Calculated properties

At the LDA level, Co3Si (P63/mmc) (remark: without LO-TO splitting) shows a top optical phonon of 390 cm⁻¹.

According to MACE-MPA-0 (machine-learned potential), Mn2OsAl3 (No. 123) (remark: without LO-TO splitting) has a top optical phonon of 365 cm⁻¹.

According to PET-OMat-S (machine-learned potential), TaNb2Mo5 (I4/mmm) (-1.5% biaxial strain in the (001) plane) (remark: without LO-TO splitting) has a top optical phonon of 255 cm⁻¹.

At the SevenNet-l3i5+D3(BJ) (machine-learned potential) level, Ca2Zn4S2TeSe3 (No. 5) (remark: without LO-TO splitting) shows a top optical phonon of 289 cm⁻¹.

According to WC, LiN3 (No. 166) (remark: without LO-TO splitting) has a top optical phonon of 2161 cm⁻¹. Measurements on LiN3 (C2/m) find a highest zone-centre phonon of 2092 cm⁻¹ (infrared-active asymmetric azide stretch).

At the GFN1-xTB (tight binding) level, rocksalt PbTe (No. 225) (+2.4% [111] uniaxial strain) (remark: without LO-TO splitting) shows a top optical phonon of 22 cm⁻¹. In experiments on unstrained PbTe (Fm-3m), the highest zone-centre phonon is 31.69 cm⁻¹ (300 K, zone-centre TO phonon).

According to SevenNet-l3i5 (machine-learned potential), zincblende BeSe (No. 216) (+1.2% equibiaxial strain in (111)) (remark: without LO-TO splitting) has a top optical phonon of 469 cm⁻¹. As measured, BeSe (F-43m) has a highest zone-centre phonon of 501 cm⁻¹ (film, Raman scattering).

At the optPBE-vdW level, SrCaAu2 (Fm-3m) (remark: without LO-TO splitting) shows a top optical phonon of 162 cm⁻¹.

At the r2SCAN level, ordered In0.5Al0.5N (No. 166) (at 12 gigapascals) (remark: without LO-TO splitting) shows a top optical phonon of 680 cm⁻¹.

According to HSE06, Nb2PtAl3 (P63/mmc) (remark: without LO-TO splitting) has a top optical phonon of 535 cm⁻¹.

At the HSE06 level, BaCo2Sn2 (No. 139) (in the BaIr2Sn2 lattice) (remark: doubtful: the run may have ended in a false, metastable or unconverged electronic or spin state; without LO-TO splitting) shows a top optical phonon of 181 cm⁻¹.

At the PBEsol level, Sc2S (No. 129) (-0.75% equibiaxial strain in (100)) (remark: without LO-TO splitting) shows a top optical phonon of 371 cm⁻¹.

At the PBEsol level, defect chalcopyrite MnGa2Se4 (-3.6% equibiaxial strain in (001)) (remark: without LO-TO splitting) shows a top optical phonon of 255 cm⁻¹. When unstrained MnGa2Se4 (I-4) is measured, the highest zone-centre phonon is 255.3 cm⁻¹ (single crystal, 295 K, polarised Raman).

According to HSE06, K6Cu2IBr3 (No. 5) (in the K6Au2IBr3 lattice) (remark: without LO-TO splitting) has a top optical phonon of 129 cm⁻¹.

According to PET-OMAD-S (machine-learned potential), YLuTaAsO8 (No. 119) (remark: without LO-TO splitting) has a top optical phonon of 917 cm⁻¹.

At the SevenNet-0 (machine-learned potential) level, Ir5Ni (No. 123) (+1% equibiaxial strain in (110)) (remark: without LO-TO splitting) shows a top optical phonon of 162 cm⁻¹.

At the HISS level, PtAu5 (No. 65) (remark: without LO-TO splitting) shows a top optical phonon of 154 cm⁻¹.

At the PBEsol level, Na2CdZn3AlGaSe8 (No. 1) (in the Na2CdZn3AlGaS8 lattice) (remark: without LO-TO splitting) shows a top optical phonon of 411 cm⁻¹.

At the PBEsol level, Y3ScO6 (R-3) (remark: without LO-TO splitting) shows a top optical phonon of 628 cm⁻¹.

According to PET-MAD-S 1.6 (machine-learned potential), YPb2 (No. 63) (remark: without LO-TO splitting) has a top optical phonon of 144 cm⁻¹.

At the r2SCAN level, Cs2SI4 (I4/mmm) (remark: without LO-TO splitting) shows a top optical phonon of 181 cm⁻¹.

At the HSE06 level, TaPd2Ni (No. 123) (remark: without LO-TO splitting) shows a top optical phonon of 224 cm⁻¹.

According to MACE-MPA-0 (machine-learned potential), Hf3GeC (No. 63) (remark: without LO-TO splitting) has a top optical phonon of 496 cm⁻¹.

According to r2SCAN, MoW2N6 (No. 21) (at 1 gigapascals) (remark: without LO-TO splitting) has a top optical phonon of 1200 cm⁻¹.

According to r2SCAN, Al4Se3Po2 (No. 12) (remark: without LO-TO splitting) has a top optical phonon of 315 cm⁻¹.

According to PBEsol, Zn2GeO4 (No. 65) (remark: without LO-TO splitting) has a top optical phonon of 713 cm⁻¹. When Zn2GeO4 (R-3) is measured, the highest zone-centre phonon is 802 cm⁻¹ (micro-Raman).

According to PBEsol, Cs2SeCl4Br2 (No. 139) (+3% equibiaxial strain in (001), other strain components zero) (remark: without LO-TO splitting) has a top optical phonon of 259 cm⁻¹.

At the MACE-MPA-0 (machine-learned potential) level, Pb2TiSnO6 (No. 99) (remark: without LO-TO splitting) shows a top optical phonon of 738 cm⁻¹.

At the PBEsol level, SrS2 (I4/mcm) (remark: without LO-TO splitting) shows a top optical phonon of 476 cm⁻¹. In the lab, SrS2 (C2/c) shows a highest zone-centre phonon of 474 cm⁻¹ (nanostructure, Raman).

At the PBEsol level, Y4BNS2 (No. 10) (remark: without LO-TO splitting) shows a top optical phonon of 507 cm⁻¹.

According to PET-MAD-S 1.6 (machine-learned potential), CGeSi8 (No. 160) (remark: without LO-TO splitting) has a top optical phonon of 756 cm⁻¹.

At the r2SCAN+D3(BJ) level, HfSnS2Se2 (No. 8) (remark: without LO-TO splitting) shows a top optical phonon of 318 cm⁻¹.